Simulation summary

ZnSr2GeN (P21/m) | DFT-r2SCAN (remark: without LO-TO splitting) | highest zone-center phonon 577 cm⁻¹
Rb2TaBr6 (Fm-3m) | BEEF-vdW (remark: without LO-TO splitting) | highest zone-center phonon 200 cm⁻¹
Ni2AgCu5 (I4/mmm) | DFT-PBEsol (remark: without LO-TO splitting) | highest zone-center phonon 270 cm⁻¹
Al2BaS4 (I422) | DFT-PBEsol (remark: without LO-TO splitting) | highest zone-center phonon 505 cm⁻¹
ZrTaSe2 (P63/mmc) | DFT-PBEsol (remark: without LO-TO splitting) | highest zone-center phonon 292 cm⁻¹
CoRu8 (I4/mmm) | MACE-MPA-0 (machine-learned potential) (remark: without LO-TO splitting) | highest zone-center phonon 197 cm⁻¹
Ni5PtFeMn (Amm2) | DFT-PBEsol (remark: without LO-TO splitting) | highest zone-center phonon 284 cm⁻¹
Be3Mg3Se5Te (P3m1) | PET-OMat-S+D3(BJ) (machine-learned potential) (remark: without LO-TO splitting) | highest zone-center phonon 558 cm⁻¹
AgIn2Au6 (C2/m) | DFT-PBEsol (remark: without LO-TO splitting) | highest zone-center phonon 140 cm⁻¹
SrLa4Mg (P4/mmm) | MACE-MPA-0 (machine-learned potential) (remark: without LO-TO splitting) | highest zone-center phonon 194 cm⁻¹
rock-salt BaS (Fm-3m), (111) biaxial strain, ε = +0.8% | DFT-PBEsol (remark: without LO-TO splitting) | highest zone-center phonon 144 cm⁻¹; vs observed: unstrained BaS (Fm-3m): highest zone-centre phonon 150 cm⁻¹ (infrared reflection TO mode)
Cd3AuSr4 (Pmm2) | SevenNet-0 (machine-learned potential) (remark: without LO-TO splitting) | highest zone-center phonon 99 cm⁻¹
CaGeTe2 (P4/mmm) | PET-MAD-S 1.6 (machine-learned potential) (remark: without LO-TO splitting) | highest zone-center phonon 197 cm⁻¹
HgSn2ZnSe4 (P2/m) | PET-OMat-S (machine-learned potential) (remark: without LO-TO splitting) | highest zone-center phonon 146 cm⁻¹
Ni3Co3Fe (R3m) | SevenNet-0 (machine-learned potential) (remark: without LO-TO splitting) | highest zone-center phonon 311 cm⁻¹
SrGeH6 (R-3m) | SOGGA (remark: without LO-TO splitting) | highest zone-center phonon 1701 cm⁻¹
AuV (P21/m) | DFT-PBEsol (remark: without LO-TO splitting) | highest zone-center phonon 286 cm⁻¹
BiPd5 (Cmme) | DFT-PBEsol (remark: without LO-TO splitting) | highest zone-center phonon 203 cm⁻¹
NaAgBaSe2 (Cmme) | DFT-PBEsol (remark: without LO-TO splitting) | highest zone-center phonon 322 cm⁻¹
Nb2Ge (I4/mcm) | PET-MAD-S 1.6 (machine-learned potential) (remark: without LO-TO splitting) | highest zone-center phonon 302 cm⁻¹
PdCuLi2K2S4 (Cm) | MACE-MPA-0 (machine-learned potential) (remark: without LO-TO splitting) | highest zone-center phonon 362 cm⁻¹
Pd3NbTa (P4mm) | PET-OMat-S (machine-learned potential) (remark: without LO-TO splitting) | highest zone-center phonon 206 cm⁻¹
AgBSi4N4 (P-43m) | DFT-PBEsol (remark: without LO-TO splitting) | highest zone-center phonon 1229 cm⁻¹
AlB2-type CrB2, (0001) biaxial strain, ε = +1.5% | DFT-r2SCAN (remark: doubtful; without LO-TO splitting) | highest zone-center phonon 832 cm⁻¹